DFT results

Mg5CdZn4Sn2 [I4/mmm], +1.6% biaxial strain in the (001) plane by PET-OMat-S (machine-learned potential) (remark: without LO-TO splitting) -> highest Γ-point phonon frequency 222 1/cm
HfNb$_2$Mo$_3$ [Cmmm] by r2SCAN -> mean atomic volume 17 Å3/atom
LaCu$_2$SnGe [I4mm] by HSE06 -> mean atomic volume 20 Å3/atom
NaGaO$_2$ [R$\bar{3}$m], under biaxial strain of +2% in the (0001) plane by r2SCAN -> wavenumber of the lowest-lying optical phonon at the Brillouin zone centre (negative if imaginary) 170.8 1/cm, average electronic part of the relative permittivity 3.370, n$_{avg}$ (long-wavelength limit, mean over directions) 1.836, refractive index difference n$_e$ − n$_o$ -0.200
K$_3$Ta$_2$PO$_9$ [P$\bar{3}$m1] by BLYP -> effective mass of electrons 0.57 m0
Pb2Zn2SeSTe2 [Pm], using the Pb2Sn2SeSTe2 cell parameters by PBEsol (remark: doubtful: a control may not isolate what it is meant to, or may not be quite as described) -> computed E$_g$^dir 0.454 eV
SnZrSi2O7 [C2], on the lattice of SnZrGe2O7 by B3LYP -> computed E$_g$^dir 4.670 eV
Li$_2$AgAl [F$\bar{4}$3m] by r2SCAN+SOC -> mean atomic volume 15 Å3/atom; vs experiment: volume 16.00 Å³/atom (diffraction)
Y6P3TeS2 [C2/m], +2.25% shear strain between [100] and [010] by HSE06 -> density of states N(E) averaged over approximately E$_F$ ± 0.4 eV 0.288 states/eV per atom, elastic strain energy 2.188 meV per atom, shear stress τ 1.344 GPa
La$_2$Sc$_3$P$_4$As [Imm2], under biaxial strain of +0.8% in the (010) plane by MN15-L -> density of states N(E) averaged over approximately E$_F$ ± 0.2 eV 0.075 states/eV per atom
SnGe$_2$Si$_5$ [P$\bar{4}$2m], uniaxial strain ∥ [001]: -1% by HSE06 -> computed energy gap 0.6 eV
CaPdAu$_4$ [F$\bar{4}$3m] by HISS -> density of states N(E) averaged over approximately E$_F$ ± 0.2 eV 0.175 states/eV per atom
Hf$_4$RhZn [P4/mmm] by HSE06 -> density of states N(E) averaged over approximately E$_F$ ± 0.2 eV 0.442 states/eV per atom
Li$_2$BaSe$_2$ [P$\bar{3}$m1], cell parameters taken from Li$_2$SrSe$_2$ by DD-PBE0 -> computed energy gap 3.6 eV
HfNi$_2$P$_2$ [P$\bar{3}$m1] by r2SCAN+rVV10 (remark: doubtful: the average over energy may be far from the value at the Fermi level itself, and can even change the other way) -> density of states N(E) averaged over approximately E$_F$ ± 0.2 eV 0.719 states/eV per atom
Sc2YGaN4 [R3m] by r2SCAN (remark: without LO-TO splitting) -> highest Γ-point phonon frequency 649 1/cm
GaAuBi$_2$ [R3m] by vdW-DF -> bulk elastic modulus 33 GPa
HfTa2C3 [Immm] by SevenNet-0 (machine-learned potential) -> modulus of rigidity (Hill average) 131.8 GPa, Hill-averaged Young's modulus 345.4 GPa, isotropic Poisson ratio (VRH) 0.310, longitudinal sound speed in the polycrystalline material 5.902 km s⁻¹, transverse acoustic velocity v$_T$ in polycrystalline form 3.096 km s⁻¹, Debye temperature from elastic constants 455.4 K
CrP [Cmcm] by PET-OMat-S (machine-learned potential) -> mean atomic volume 12 Å3/atom; vs experiment: CrP (Pnma): volume 12.47 Å³/atom (diffraction)
Cs2RuBr5Cl [I4mm] by HSE12s -> largest single-site spin moment (m$_{max}$) 1.788 μB
Ni$_2$In$_3$ [P$\bar{3}$m1] by r2SCAN -> lattice parameter a 4.380 Å, c-axis lattice parameter 5.296 Å, mass density 8.717 g cm⁻³, mean nearest-neighbour distance 2.623 Å; vs experiment: a = 4.39 Å (experimental value quoted from a crystallographic compilation)
FePt2Ni [P4/mmm] by SCAN (remark: doubtful: it includes the strain energy of another functional's geometry) -> formation energy from the elements -0.4 eV/atom
rock-salt CaO [Fm-3m], +3.6% shear strain between [110] and [001] by r2SCAN+D4 (remark: without LO-TO splitting) -> highest Γ-point phonon frequency 289 1/cm; vs experiment: unstrained CaO (Fm-3m): highest zone-centre phonon 311 cm⁻¹
GeSiC$_2$ [P$\bar{4}$m2], at a pressure of 8 GPa by r2SCAN (remark: without LO-TO splitting) -> highest Γ-point phonon frequency 829 1/cm